Computed values

compound	symmetry	system	theory	remark	result	measured
cubic TiSrO₃	-	+1% biaxial strain in the (001) plane	HSE06	-	calculated E_g^dir 3.584 eV	unstrained TiSrO3 (Pm-3m): smallest direct gap 3.85 eV (spectroscopic ellipsometry at room temperature)
InBNSb	R3m	-	PBE	-	ΔE_f 0.14 eV atom⁻¹	-
ZrGeO₄	P4/nbm	-	PBEsol	-	ΔE_f -2.62 eV atom⁻¹	-
orthorhombic CaCl₂	Pnnm	-	PBEsol	-	atomic volume 27.3 Å3/atom	volume 28.09 Å³/atom (diffraction)
tantalum niobium carbide TaNbC	P3̄m1	-	r2SCAN	-	atomic volume 14.0 Å3/atom	-
Ba2YFe4O8	Cmmm	-	r2SCAN	-	net magnetization 0.07 μB/atom	-
manganese nickel carbide MnNi₃C₃	Pnma	-	PBE	-	largest local magnetic moment (spin contribution) 2.820 μB	-
WTaS₂Se₂	P6̄m2	-	PBE+D3(BJ)	without LO-TO splitting	highest Γ-point phonon frequency 408 cm-1	-
MgCaSi₂O₆ diopside	-	+1% biaxial strain in the (001) plane	r2SCAN	doubtful	harmonic mean of the directional hole effective masses 1.996 m₀	-
lithium iron copper oxide Li₂FeCuO₄	I4̄m2	-1.5% uniaxial strain along [001], other dimensions held	PET-OMat-S (machine-learned potential)	-	energy relative to the unstrained structure 1.175 meV/atom; applied uniaxial stress (σ > 0 for tension) -2.829 GPa	-
wurtzite BeSe	P63mc	-	r2SCAN	-	elastic tensor component C33 184.7 GPa; elastic tensor component C44 46.66 GPa	-
Bi₂O₂Se	I4/mmm	+1.5% uniaxial strain along [001]	PBE	without LO-TO splitting	highest Γ-point phonon frequency 418 cm-1	-
lead tin oxide PbSnO₃	Pm3̄m	on the lattice of BaSnO3	LAK	-	bulk modulus 133 GPa	-
ordered Si₀.₅Ge₀.₅O₂	P4̄2₁m	-	r2SCAN	-	ΔE_f -2.37 eV atom⁻¹	-
lutetium scandium tantalum oxide LuScTa₂O₈	Cm	-3% uniaxial strain along [100], other dimensions held	r2SCAN	-	calculated band gap E_g 4.09 eV	-
cesium copper chloride CsCu₂Cl₃	Cmcm	-	PBEsol	-	unit-cell parameter a 9.707 Å; lattice parameter b 12.22 Å; c lattice constant 5.163 Å; ρ 3.973 g/cm^3; mean NN distance 2.491 Å	a = 9.49, b = 11.88, c = 5.61 Å (diffraction, on the paper's own axes)
Zr-Mn compound ZrMn₂	Fd3̄m	on the lattice of ZrZn2	PBE	-	DOS near E_F (about ±0.2 eV) 1.164 states/eV per atom; spin polarisation of the electronic states near the Fermi level 51.83 %; largest local magnetic moment (spin contribution) 1.561 μB	-
Ag	Im3̄m	-	PBE+SOC	-	DOS near E_F (about ±0.2 eV) 0.292 states/eV per atom; Fermi-surface average of v_F 13.66 10⁵ m/s	-
ordered Sr₀.₅Ca₀.₅O	R3̄m	+1.2% uniaxial strain along [0001]	r2SCAN	-	conduction-band effective mass 0.54 m₀	-
HoSmCr8Si2	P6/mmm	-	PBE	-	unit-cell parameter a 5.176 Å; c lattice constant 7.772 Å	-
barium boride BaB₆	Pm3̄m	-1.5% biaxial strain in the (111) plane	revPBE+D3(BJ)	without LO-TO splitting	highest Γ-point phonon frequency 1199 cm-1	-
scandium niobium boride ScNbB₂	Pmc2₁	-	MACE-MPA-0 (machine-learned potential)	-	ΔE_f -0.60 eV atom⁻¹	-
ordered In₀.₄Ga₀.₆N	R3m	+1% biaxial strain in the (0001) plane	SevenNet-l3i5+D3(BJ) (machine-learned potential)	-	energy relative to the unstrained structure 2.600 meV/atom; average of the two in-plane principal stresses (tension taken as positive) 3.110 GPa	-
Li₂SbNbO₆	Amm2	-	SevenNet-0 (machine-learned potential)	-	lowest zone-center optical phonon frequency (negative if imaginary) 51.14 cm-1	-